First-principles data

compound & space group & method & polycrystalline shear wave velocity [km/s] & elastic Debye temperature θD [K] & observed \\
\hline
Al6SbAsTe4 & C2/m & PET-MAD-S 1.6 (machine-learned potential) & 2.869 & 332.0 & - \\
NiSi & Pmmn & DFT (PBEsol) & 3.504 & 520.6 & NiSi (Pnma): Debye temperature = 497 K (single crystal, calorimetric, T^3 term of the low-temperature specific heat) \\